Computed values

Formula	Symmetry	System	observed	Method	Result
tetragonal Sr3SiO5	P4/ncc	-	-	DFT (r2SCAN)	ΔEf -3.22 eV per atom
tetragonal ZrTiO4	I-4m2	-	ZrTiO4 (alloy, Pbcn): formation enthalpy -2024 kJ/mol (298 K, oxide-melt solution calorimetry)	DFT (r2SCAN)	ΔEf -3.48 eV per atom
1T-ZrSe2	P-3m1	-	-	optB86b-vdW	cell volume per atom 25.1 Å³ per atom
elpasolite Rb2KAlF6	Fm-3m	-	-	DFT-PBE	cell volume per atom 17.2 Å³ per atom
monoclinic RbLuSiO4	P21	-	-	hybrid DFT (HSE06)	magnetic moment per atom 0.00 μB per atom
orthorhombic K3InP2	Ibam	start: r²SCAN	-	G₀W₀@r2SCAN	lowest direct r2SCAN+G0W0 bandgap 1.79 eV; Eg,dir − Eg (G0W0 on r2SCAN) 0.00 eV
cubic Cs2AgRhCl6	Fm-3m	-	-	DD-RSH-CAM with spin-orbit coupling	calculated DD-RSH-CAM direct–fundamental gap difference Eg,dir − Eg 0.22 eV
tetragonal CeMg2Si2	P4/mmm	-	-	DFT (r2SCAN)	magnetic moment per atom 0.20 μB per atom
tetragonal Li2SrTiO4	I-42m	-	-	DFT (r2SCAN)	calculated Eg 5.26 eV
orthorhombic MgRu2ZnGa2Ge2	Pmn21	-	-	DFT (r2SCAN)	ΔEf -0.27 eV per atom
orthorhombic ScCrFeB6	Imm2	-	-	DFT-PBE	ΔEf -0.52 eV per atom
monoclinic NaBa2Te3	C2/m	-	-	r2SCAN+rVV10	calculated Eg 0.70 eV